Zn2Ge2P3As (C2) was studied in LDA, where its atomic volume equals 20 Å^3/atom. Within r²SCAN, Mg2Zn3SSe4 (Cm) is found to have an atomic volume of 23 Å^3/atom. Within rVV10, hafnium tin platinum selenide (HfSnPtSe6) (R3) is found to have an atomic volume of 25 Å^3/atom. La4InGa3O12 (P-1) was studied in HSE06, where its atomic volume equals 12 Å^3/atom. Within r²SCAN, B3GaIn4Sb8 (P3m1) is found to have an atomic volume of 28 Å^3/atom. iridium germanide (IrGe) (Pnma) was studied in r2SCAN+D3(BJ), where its atomic volume equals 15 Å^3/atom. Experimentally, it has a volume of 15.37 Å³/atom (diffraction). Within PET-MAD-S 1.6 (machine-learned potential), titanium vanadium germanide (TiVGe) (Pnma) is found to have an atomic volume of 15 Å^3/atom. Within PBEsol, LaPTe (Pnma) is found to have an atomic volume of 26 Å^3/atom. Within r²SCAN, AsCd4ISe2 (I-4) is found to have an atomic volume of 31 Å^3/atom. Within r²SCAN, Cd3MgS2Se2 (Cm) is found to have an atomic volume of 26 Å^3/atom. SrCrNiP2 (I-4m2) was studied in r²SCAN, where its atomic volume equals 17 Å^3/atom. Within HISS, Zn3Ga5 (R-3m) is found to have an atomic volume of 17 Å^3/atom. scandium chromium germanide (ScCr6Ge6) (P6/mmm) was studied in r2SCAN+rVV10, where its atomic volume equals 14 Å^3/atom. Cu2LiS3SeTa (Cm) was studied in SevenNet-0 (machine-learned potential), where its atomic volume equals 24 Å^3/atom. Within SevenNet-l3i5 (machine-learned potential), Co4Hf3In4Ni4Zr (P-43m) is found to have an atomic volume of 16 Å^3/atom. Within PET-OMAD-S+D3(BJ) (machine-learned potential), rubidium potassium silver phosphide (RbKAgP) (P21/m) is found to have an atomic volume of 27 Å^3/atom.